Task: estimate the BLYP result for Bi2AlS4I in C2/m (remark: doubtful: it includes the strain energy of another functional's geometry).
Answer: E_f -0.55 eV per atom

Q: What does DFT (PBEsol) give for antiperovskite Ba3SnO in Pm-3m (at 4 gigapascals)?
A: The volume is 28.8 Å³/atom.
Experimentally, Ba3SnO (Pm-3m) at ambient pressure has a volume of 32.34 Å³/atom (diffraction).

Task: estimate the r2SCAN meta-GGA result for the cesium uranium gold telluride CsUAuTe3 in Cmcm.
Answer: maximum local spin moment 2.271 μ_B

Q: What does r2SCAN meta-GGA give for the niobium tungsten carbide NbW3C4 in Fmm2?
A: The E_f is -0.23 eV per atom.

Task: estimate the HSE06 hybrid DFT result for the barium iridium platinum oxide BaIrPtO6 in P312 (+0.5% equibiaxial strain in (0001)).
Answer: volume 15.3 Å³/atom

Q: What does DFT-LDA give for Ti4RuAu in P4/mmm (+3.6% uniaxial strain along [001])?
A: The DOS within ~0.2 eV of EF is 0.587 states/eV per atom and the axial stress under uniaxial loading (tensile positive) is 4.221 GPa.

Q: What does r²SCAN+rVV10 give for the hafnium tungsten selenide HfWSe4 in P2/m?
A: The calculated Eg is 0.00 eV.

Task: estimate the SCAN0 result for In2Al4P3Sb3 in P3m1 (-1% equibiaxial strain in (0001)).
Answer: calculated Eg 1.07 eV